Li2AgAsSe4 in Pmn21; r2SCAN; mean atomic volume: 24 Å³/atom
YNi8 in I4/mmm; PBE; maximum magnetic moment on an individual atom: 0.49 Bohr magnetons; spontaneous magnetization: 0.33 T; absolute DOS spin polarization at EF: 70 %; E(lowest non-FM order) − E(FM): 16 meV per magnetic atom
rhombohedral NaAsF6 in R-3; HSE06; calculated Eg (direct): 8.36 eV
tetragonal scheelite BiVO4; r2SCAN+rVV10; crystallographic density Dx: 7.13 g/cm^3; E_compound − E_competing phases: -76 meV per atom; cohesive energy Ec: 5.32 eV/atom [observed: BiVO4 (pucherite, Pbcn): density = 6.69 g/cm³]
Y2Ni3Al4Si6 in I4/mmm; PBE; mean atomic volume: 16 Å³/atom
Th6MgZnC2 in Fm-3m; r2SCAN; crystallographic density Dx: 9.52 g/cm^3; E_compound − E_competing phases: 65 meV per atom; cohesive energy Ec: 5.57 eV/atom; N(EF): 0.66 per eV per atom
CuSiO3 in Pmma; r2SCAN+D4; total magnetic moment per atom: 0.0 μB per atom
cubic Laves phase ScIr2; r2SCAN; mean atomic volume: 17 Å³/atom [observed: volume = 16.53 Å³/atom (diffraction)]
Cs2SnBr6 in Fm-3m; PBE; mean atomic volume: 40 Å³/atom
KNaCdO2 in C2/c; r2SCAN; ΔHf: -1.3 eV/atom
Au2Bi in Fd-3m; r2SCAN; shear modulus G: 23 GPa; Young's modulus E: 65 GPa
CrPdPt in P4mm; PBE; calculated electronic band gap: 0.0 eV
Zr4Co2Cd2In3 in P2/m; r2SCAN; total magnetic moment per atom: 0.0 μB per atom
Ta2V3B4 in Immm; r2SCAN; total magnetic moment per atom: 0.0 μB per atom
Cs2NaAu3As2 in R-3m; r2SCAN+rVV10; compression modulus: 26 GPa
LiIO4 in Pnc2; r2SCAN; ΔHf: -0.7 eV/atom
BaLu2ZnO5 in Immm; r2SCANh; mean atomic volume: 13 Å³/atom
LiLuO2 in P3m1; r2SCANh; calculated electronic band gap: 5.7 eV
CsRbSr2F6 in R3; r2SCAN; ΔHf: -3.6 eV/atom
Li4Fe3MoO8 in R3m; HSE06; ΔHf: -1.9 eV/atom
Cr2TaWO8 in Cmmm; r2SCAN; maximum magnetic moment on an individual atom: 2.42 Bohr magnetons; spontaneous magnetization: 0.00 T; E(lowest non-FM order) − E(FM): -17 meV per magnetic atom
Li2PdCl4 in I4/mmm; r2SCAN+rVV10; crystallographic density Dx: 3.40 g/cm^3; cohesive energy Ec: 3.33 eV/atom
Ag2AcBS4 in I-42m; r2SCAN; ΔHf: -1.0 eV/atom
RbAuCl2 in I4/mcm, start: r²SCAN; G0W0@r2SCAN; min. Eg^dir (G0W0, r2SCAN start): 5.84 eV; Eg,dir − Eg (G0W0 on r2SCAN): 0.76 eV
SrPd2Ge2 in I4/mmm; PBEsol; total magnetic moment per atom: 0.0 μB per atom
SmPd2Sb2 in P4/nmm; the free ion's multiplets; free-ion μ_eff of the f ion at room temperature: 1.6 Bohr magnetons
Tl3LuI6 in C2; r2SCAN; crystallographic density Dx: 5.43 g/cm^3; E_compound − E_competing phases: 11 meV per atom; cohesive energy Ec: 2.88 eV/atom
Sr2GdAlO5 in Ima2; HSE06; calculated electronic band gap: 5.6 eV
BaCdSbF in P4/nmm; r2SCAN+rVV10; calculated electronic band gap: 0.6 eV
BaBeSi2O6 in P21; HSE06; calculated electronic band gap: 7.2 eV
NaZnP in P63/mmc; HSE06; ΔHf: -0.5 eV/atom
NaBiO2 in C2/c; r2SCAN; crystallographic density Dx: 7.06 g/cm^3; E_compound − E_competing phases: -19 meV per atom; cohesive energy Ec: 3.74 eV/atom